Calculations on VZrS2Se2 [P-6m2, no. 187] with rVV10 yield an average volume per atom of 22 Å^3/atom.
Calculations on AlNiTlF6 [P312, no. 149] with r2SCAN (remark: doubtful) yield an orientationally averaged effective hole mass (harmonic average) of 8.696 m_0.
Calculations on Y4N2STe2 [C2/m, no. 12] with r2SCAN yield a formation energy of -2.0 eV atom⁻¹.
Calculations on BaCaTi2O6 [Cm] with r2SCAN yield a theoretical density of 5.004 g/cm3, an average nearest-neighbor distance of 2.039 angstrom, an a-axis lattice constant of 5.617 angstrom, a length of lattice vector b of 5.578 angstrom, a length of lattice vector c of 7.819 angstrom and an interaxial angle β in the conventional cell of 90.01 deg.
With MS0, we obtain for MgHf4N2O [P-6m2, no. 187] an average volume per atom of 14 Å^3/atom.
Calculations on MgCuAlTe3 [Cm] with r2SCAN yield a bulk elastic modulus of 48 GPa.
With PBEsol, we obtain for RuZrSi [Pnma, no. 62] an average volume per atom of 16 Å^3/atom. Measurements on RuZrSi (P-62m) find a volume of 15.78 Å³/atom (diffraction).
Calculations on A15 AuV3 (+1% uniaxial strain parallel to [001]) with SCAN yield a density of states within about 0.2 eV of the Fermi energy of 1.539 states/eV per atom.
Calculations on InPt2Cr [P4/mmm, no. 123] ((001) in-plane biaxial strain of +1.2%) with SCAN yield a max. atomic spin moment m_s of 3.729 μB.
Calculations on CrCs4GeBr12 [R-3m, no. 166] with MACE-MPA-0 (machine-learned potential) (remark: without LO-TO splitting) yield an ω_max(Γ) of 218 cm^-1.
Calculations on Al5Ni4 [P-1, no. 2] with BEEF-vdW yield a density of states within about 0.2 eV of the Fermi energy of 0.332 states/eV per atom.
With r2SCAN, we obtain for Al6Mn5 [Immm, no. 71] a bulk elastic modulus of 100 GPa.
Calculations on C16H4Cl4N4 [P-1] with r2SCAN (remark: doubtful: it includes the strain energy of another functional's geometry) yield a formation energy of 0.1 eV atom⁻¹.
With HSE06, we obtain for Al2PdFe [P4/mmm, no. 123] a bulk elastic modulus of 185 GPa.
With SevenNet-0 (machine-learned potential), we obtain for Cs2GaH4F [P4/mmm] an average volume per atom of 22 Å^3/atom.
Calculations on Cu7Ag [Fm-3m, no. 225] with r2SCAN yield a theoretical density of 9.347 g/cm3, an average nearest-neighbor distance of 2.589 angstrom, an a-axis lattice constant of 7.323 angstrom and a ⟨d_NN⟩ (Cu site, 12-fold coordination) of 2.589 angstrom.
Calculations on Cr2CN [Ama2] with PBEsol yield a theoretical VBM–CBM gap of 0.0 eV.
With PBEsol, we obtain for CoMoWTi [Imm2, no. 44] (+1% uniaxial strain parallel to [010]) a d_max from W to its first coordination shell of 3.111 angstrom and a mean ε_trans of -0.330 %.
With HSE06, we obtain for SnGeSTe [Pm] (-3% uniaxial strain along [010]) a CBM effective mass of 0.29 m_0.
With r2SCAN, we obtain for Au3K2CsC6 [C2/m, no. 12] a formation energy of 0.1 eV atom⁻¹.
With rSCAN, we obtain for GaCuHf [Pnma, no. 62] (in the HfCuSi lattice) a density of states within about 0.4 eV of the Fermi energy of 0.495 states/eV per atom.
Calculations on W8Ta2Nb [C2/m, no. 12] with HISS yield a density of states within about 0.4 eV of the Fermi energy of 0.342 states/eV per atom.
Calculations on Li4CaP2 [R-3m, no. 166] with PBEsol+D3(BJ) yield a CBM effective mass of 0.42 m_0.
Calculations on Y4PdGa3 [Imm2] with r2SCAN yield a density of states within about 0.2 eV of the Fermi energy of 0.654 states/eV per atom.